Q: What does PBEsol+DMFT give for trigonal BaV2CoO8 (P-3)?
A: The largest screened d-shell local moment in the paramagnetic phase is 1.020 μB and the largest unscreened (instantaneous) d-shell local moment is 1.568 μB.

Task: estimate the PBEsol result for a neutral Pd-site vacancy (site 5 of 5) in tetragonal TaFePd14 (P4/mmm) (32-atom cell).
Answer: density of states within about 0.4 eV of the Fermi energy 0.995 states/eV per atom, spin polarization near EF -10.64 %, total spin magnetic moment of the cell 8.423 μB and largest on-site spin moment 3.332 μB

Q: What does r²SCAN give for neutral antisite Al on the As sublattice (site 2 of 4) in rhombohedral Al7P3As4 (R3m) (56-atom cell) (remark: doubtful)?
A: The total spin magnetic moment of the cell is 0.222 μB and the largest on-site spin moment is 0.039 μB.

Q: What does HSE06 give for orthorhombic K2Li4SbAs (Pmm2)?
A: The atomic volume is 25.4 Å³ per atom.

Task: estimate the HSE06 result for double perovskite strontium yttrium tantalate(010) (5.9 Å film).
Answer: electron affinity (EA) 1.49 eV

Task: estimate the r²SCAN+rVV10 result for neutral antisite Fe on the Pt sublattice in tetragonal Fe2CoPt (I-4m2) (36-atom cell) (remark: doubtful).
Answer: total spin magnetic moment of the cell 76.58 μB

Task: estimate the LDA result for tetragonal CrRu2Zn(110) (P4/mmm) (8.1 Å film) (remark: doubtful: it includes the strain energy of another functional's geometry).
Answer: surface energy γ 2.68 J m-2

Q: What does r²SCAN give for Ta substituting for Zr in BaZrO3 (R-3c) (1 in 6)?
A: The unit-cell edge length a is 5.921 Å, the c is 14.50 Å, the average distance from the impurity site to the 6 nearest atoms is 2.021 Å and the relative change in volume per atom is -1.299 %.

Task: estimate the PBEsol result for orthorhombic Ag21Al2Sn (Immm).
Answer: volumetric mass density 10.08 g/cm3, ⟨dNN⟩ 2.830 Å, unit-cell edge length a 5.757 Å, b-axis length 8.092 Å, c 17.24 Å and average distance between Al and its 12 nearest neighbours 2.846 Å

Q: What does HSE06 give for Zr on the Ta site in hexagonal Ta2WMoP4 (P-6m2) (1 in 8)?
A: The density of states within about 0.4 eV of the Fermi energy is 0.338 states/eV per atom.

Task: estimate the HSE06 result for B substituting for In in chalcopyrite CuInS2 (I-42d) (1 in 8).
Answer: theoretical largest spacing between adjacent energy levels near the Fermi level 1.488 eV and theoretical HOMO-LUMO gap 1.488 eV
Experiment gives undoped CuInS2 (tetragonal, I-42d) a band gap of 1.5 eV (direct).

Q: What does r²SCAN give for orthorhombic MgGeSbAs (I212121)?
A: The bulk elastic modulus is 51 GPa.

Q: What does DD-PBE0 give for Ce substituting for Y in YVO4 (I41/amd) (1 in 6)?
A: The theoretical largest spacing between adjacent energy levels near the Fermi level is 3.432 eV, the theoretical HOMO-LUMO gap is 1.738 eV, the total spin magnetic moment of the cell is 1 μB and the largest on-site spin moment is 0.959 μB.
Experiment gives undoped YVO4 (zircon, I41/amd) a band gap of 3.8 eV (single crystal, optical absorption and reflectance).

Q: What does HSE06 give for the (010) surface of SrHOBr (C2/m) (4.2 Å film)?
A: The electron affinity (EA) is 1.48 eV.

Q: What does OFR2 give for tetragonal PdAuSn(110) (I4mm) (12.5 Å film) (remark: doubtful: it includes the strain energy of another functional's geometry)?
A: The surface energy γ is 0.60 J m-2.

Q: What does HSE06 give for a neutral Si-site vacancy (site 2 of 5) in trigonal Si5C (P-3m1) (36-atom cell)?
A: The density of states within about 0.4 eV of the Fermi energy is 0.109 states/eV per atom.

Task: estimate the LDA result for monoclinic Mg2Cd2S2TeSe (Pm).
Answer: theoretical band gap 0.97 eV

Q: What does HSE06 give for tetragonal PdAu4Ag4(110) (I4/mmm) (12.2 Å film) (remark: doubtful: it includes the strain energy of another functional's geometry)?
A: The surface energy γ is 0.92 J m-2.

Q: What does HSE06 give for the (100) surface of Cs2MnF2Cl4 (I4/mmm) (13.8 Å film)?
A: The surface energy γ is 0.09 J m-2.

Q: What does HSE06 give for RuCo2CuAl4 (C2/m)?
A: The density of states within about 0.4 eV of the Fermi energy is 0.193 states/eV per atom.

Q: What does r²SCAN give for a neutral Se-site vacancy (site 2 of 3) in monoclinic Y6CSe5 (C2/m) (36-atom cell, from the pure elements)?
A: The formation energy E_f is 4.49 eV.

Q: What does r²SCAN+SOC give for monoclinic Li2AlPt3Pd6 (C2/m)?
A: The theoretical band gap is 0.00 eV.

Task: estimate the r²SCAN result for Nb on the W site (site 2 of 2) in triclinic HfW3C4 (P-1) (1 in 12).
Answer: energy of substitution -2.11 eV

Task: estimate the PBEsol result for Ta on the Nb site in tetragonal NbPt5Pd2 (I4/mmm) (1 in 5).
Answer: energy of substitution -0.27 eV

Q: What does DD-r²SCANH give for a neutral Sb-site vacancy (site 1 of 2) in orthorhombic GaAlSb2 (C222) (24-atom cell)?
A: The theoretical largest spacing between adjacent energy levels near the Fermi level is 0.216 eV, the theoretical HOMO-LUMO gap is 0.000 eV, the total spin magnetic moment of the cell is 1 μB and the largest on-site spin moment is 0.125 μB.

Q: What does LDA give for tetragonal Fe3B2(101) (P4/mbm) (7.5 Å film) (remark: doubtful: it includes the strain energy of another functional's geometry)?
A: The surface energy γ is 3.59 J m-2.

Task: estimate the r²SCAN result for N on the S site (next to 1 Co and 3 Ni) in tetragonal FeCoNi4S8 (I-4m2) (1 in 16).
Answer: energy of substitution 2.49 eV

Task: estimate the r²SCAN result for orthorhombic CrIr4Ru (Amm2).
Answer: volumetric mass density 18.64 g/cm3, ⟨dNN⟩ 2.647 Å, unit-cell edge length a 4.307 Å, b-axis length 2.709 Å, c 14.08 Å and average distance between Ru and its 12 nearest neighbours 2.702 Å

Q: What does EAM (force field) give for the (001) surface of Ta (Im-3m) (14.8 Å film)?
A: The surface energy γ is 2.28 J m-2.
When Ta (bcc, Im-3m) is measured, the mean surface energy is 2.8 J/m².

Task: estimate the r²SCAN result for a (100) film of SrCu2As2 (about 11 Å thick (on the ordered crystal's own axes), with Ni for the outermost Cu).
Answer: WF 3.99 eV

Q: What does PBEsol give for neutral interstitial Zn in tetragonal La2Zn4InGa3 (P-4m2) (30-atom cell)?
A: The density of states within about 0.4 eV of the Fermi energy is 0.276 states/eV per atom.

Task: estimate the HSE12s result for Cd substituting for Sc in ScMnAsO (P4/nmm) (1 in 8).
Answer: total spin magnetic moment of the cell 35 μB and largest on-site spin moment 4.152 μB